At the r2SCAN level, Ge5C (#187) (constrained to the Si5C lattice) shows a mean distance to the nearest neighbour of 2.143 Å and a mean distance from the Ge site to its first shell of neighbours of 2.242 Å.
According to r2SCAN, HfZnF6 (#148) has a calculated band gap of 6.89 eV.
In the lab, TiBaO3 (Pm-3m) shows a volume of 12.87 Å³/atom (diffraction). According to HISS, cubic perovskite TiBaO3 has a volume of 12.4 Å³ per atom.
In the lab, SrZn2P2 (P-3m1) shows a band gap of 1.7 eV (powder, diffuse reflectance). At the GW (G0W0@PBE) level, SrZn2P2 (P-3m1) shows a calculated band gap of 1.39 eV.
At the HSE12s+SOC level, cubic antiperovskite Cu3PdN shows a volume of 11.5 Å³ per atom.
According to HSE06, LiAl2 (Fm-3m) has a volume of 17.5 Å³ per atom.
At the HSE06 level, TaTi2YO8 (#119) shows a calculated band gap of 4.31 eV.
At the PBEsol level, ZnPt3 (#123) shows a density of states within about 0.2 eV of the Fermi level of 0.963 states/eV per atom, a mean Fermi velocity of 4.055 10⁵ m/s, a Drude plasma energy (mean over directions) of 6.725 eV, a Drude plasma energy (in the basal plane) of 7.484 eV, a Drude plasma energy (along c) of 4.861 eV and a resistivity times mean free path, ρλ (mean over directions) of 7.142 10⁻¹⁶ Ω m².
At the PBEsol level, WMoTiC3 (P-6) shows a lowest optical phonon at the zone centre (negative if imaginary) of 167.1 cm⁻¹.
At the r2SCAN level, Mo3Nb5 (#123) (under biaxial strain of -1% in the (100) plane) shows a volume of 16.8 Å³ per atom.
At the PET-OMAD-S (machine-learned potential) level, Zn4Te3Se (Amm2) (remark: doubtful: the cell is unstable against strain in DFT) shows a bulk modulus of 47 GPa.
According to r2SCAN, Al9Ti2Y (#164) has a volume of 16.6 Å³ per atom.
According to r2SCAN, TaNi6Ga (P4/mmm) has a density of states within about 0.2 eV of the Fermi level of 0.238 states/eV per atom.
According to HSE06, Mg2NbPd3 (P4/mmm) (-1% biaxial strain in the (100) plane) has a density of states within about 0.2 eV of the Fermi level of 0.342 states/eV per atom, an energy relative to the unstrained cell of 1.678 meV/atom and a mean in-plane stress, positive in tension of -1.929 GPa.
At the r2SCAN level, In2BN2As (#156) shows a density of states within about 0.4 eV of the Fermi level of 0.124 states/eV per atom.
According to SevenNet-l3i5 (machine-learned potential), NiRhCaGe2 (#119) has a bulk modulus of 86 GPa.
According to HSE06, Al3B2As5 (#44) (under biaxial strain of -3% in the (100) plane) has a calculated band gap of 1.21 eV.
At the LDA level, ZnGaAl (F-43m) shows a volume of 16.9 Å³ per atom.
According to LDA, In2Ir (#140) has a volume of 19.2 Å³ per atom.
At the SCAN+rVV10 level, OsO4 (#121) (at a pressure of 8 GPa) shows a calculated band gap of 2.89 eV.
At the HSE06 level, CdZnSr2O2S2 (#8) (remark: doubtful: it includes the strain energy of another functional's geometry) shows a formation energy of -1.84 eV per atom.
At the RPA@r²SCAN level, LaNi2P2 (I4/mmm) shows a formation energy of -0.97 eV per atom.
At the HSE06 level, GaKSe2 (#140) shows a calculated band gap of 3.05 eV.
At the HSE06 level, SnAu2Cd (#6) (constrained to the MgAu2Sn lattice) shows a density of states within about 0.2 eV of the Fermi level of 0.268 states/eV per atom and a mean Fermi velocity of 10.35 10⁵ m/s.